Q: What does PET-OMAD-S (machine-learned potential) give for monoclinic Ge11C3 [Cm]?
A: The shear modulus (Hill average) is 57.34 GPa, the Young's modulus (Hill average) is 143.2 GPa, the Poisson's ratio (Hill average) is 0.249, the Vickers hardness (empirical estimate) is 8.658 GPa, the longitudinal speed of sound in a polycrystal is 5.499 km/s and the transverse speed of sound in a polycrystal is 3.179 km/s.

Q: What does GFN1-xTB (tight binding) give for trigonal WNbS2Se2 [P3m1] (remark: doubtful: it relaxed to a cell whose proportions differ from the given one's by over 8%)?
A: The bulk modulus is 56 GPa.

Task: estimate the DFT-r2SCAN result for GeSnN2 [R-3m] (at 2.5 GPa).
Answer: lattice constant a 3.275 Å, lattice constant c 16.46 Å, density 7.145 g/cm³, mean distance to the nearest neighbour 2.287 Å, shortest distance from N to its first shell of neighbours 2.233 Å and longest distance from N to its first shell of neighbours 2.449 Å

Q: What does DFT-PBEsol give for trigonal FeCoPd [P3m1] (+2% uniaxial strain along [0001], other dimensions held)?
A: The density of states within about 0.2 eV of the Fermi level is 1.233 states/eV per atom, the mean Fermi velocity is 2.394 10⁵ m/s, the spin polarisation near the Fermi level is -73.10 %, the largest spin moment on one atom is 2.715 μB, the energy relative to the unstrained cell is 4.882 meV/atom and the uniaxial stress, positive in tension is 6.180 GPa.

Q: What does DFT-PBE give for monoclinic HfZrTi2Si2Ge2 [Pm] (-3% biaxial strain in the (100) plane)?
A: The volume is 16.3 Å³/atom.

In experiments on RuAl (Pm-3m), the formation enthalpy is -124 kJ/mol, or -0.643 eV per atom (give or take 0.017, by direct synthesis calorimetry).
Task: estimate the DFT (LDA) result for B2 RuAl.
Answer: formation energy -0.62 eV/atom

Task: estimate the HSE06@PBE result for rhombohedral InAlO3 [R32] (+2.25% uniaxial strain along [0001]).
Answer: calculated band gap 4.13 eV

Q: What does PET-OMAD-S+D3(BJ) (machine-learned potential) give for tetragonal Au5HBr4 [I4/mmm]?
A: The volume is 24.6 Å³/atom.